Simulation summary

With PW91, we obtain for a (11-20)-oriented SnGe4C surface (space group P3m1, trigonal) (slab thickness = 7.7 Å) a work function of 4.24 eV.
Calculations on a (110)-oriented B2 NiBe surface (slab thickness = 5.5 Å) with r²SCAN yield a work function of 5.09 eV.
Calculations on a sheet of LaZrBr2 (space group R3m) (3 layers) with PBE+D3(BJ) (remark: doubtful) yield a work function of 4.18 eV.
Calculations on a (001)-oriented AlMoB MAB phase surface (slab thickness = 10.8 Å) with GGA-PBE yield a work function of 4.31 eV.
Calculations on a (010)-oriented pyrite-type PdSe2 surface (slab thickness = 6.3 Å) with revPBE yield a work function of 4.77 eV. As measured, PdSe2 (puckered pentagonal layered, Pbca) has a work function of 4.88 eV (film, 20 layers, Kelvin probe force microscopy).
Calculations on a (101)-oriented C16 FeZr2 surface (slab thickness = 4.2 Å) with WC yield a work function of 3.11 eV.
Calculations on the (10-11) surface of LaCu2 (space group P6/mmm) (10.5 Å film) with GGA-PBEsol yield a work function of 2.65 eV.
With GGA-PBE, we obtain for a (001)-oriented orthorhombic WP surface (slab thickness = 9.3 Å) a work function of 4.95 eV.
With GGA-PBE, we obtain for a (001)-oriented rocksalt NbC surface (slab thickness = 9.0 Å) a work function of 3.59 eV. Measurements on NbC (Fm-3m) find a work function of 4.02 eV (298 K).
With GGA-PBE, we obtain for a (10-10)-oriented AuLi2Mg3 surface (space group P-3m1, trigonal) (slab thickness = 8.0 Å) a work function of 2.77 eV.
Calculations on a (110)-oriented In2CuAu3 surface (space group P4mm, tetragonal) (slab thickness = 5.0 Å) with r2SCAN+D4 yield a work function of 4.55 eV.
Calculations on a (100)-oriented WAs2 surface (space group C2/m, monoclinic) (slab thickness = 4.0 Å) with r²SCAN yield a work function of 4.59 eV.
With GGA-PBE, we obtain for the (111) surface of GdTl3 (space group Pm-3m) (5.5 Å film) a work function of 3.44 eV.
With LDA, we obtain for a (0001)-oriented film of Co (thickness: approx. 10 Å) a work function of 5.01 eV.
Calculations on the (001) surface of rock-salt YS (space group Fm-3m) (16.4 Å film) with GGA-PBEsol yield a work function of 2.45 eV.
Calculations on a (010)-oriented Al6NbHf surface (space group C2/m, monoclinic) (slab thickness = 3.9 Å) with r²SCAN yield a work function of 4.23 eV.